Simulation summary

tetragonal O$_{2}$Zr by SevenNet-l3i5 (machine-learned potential) -> atomic volume 12 Å³/atom; vs measured: volume = 11.13 Å³/atom (diffraction)
Al$_{4}$GaInN$_{6}$ [Cm, no. 8], -1.5% [010] uniaxial strain by SevenNet-l3i5 (machine-learned potential) -> atomic volume 12 Å³/atom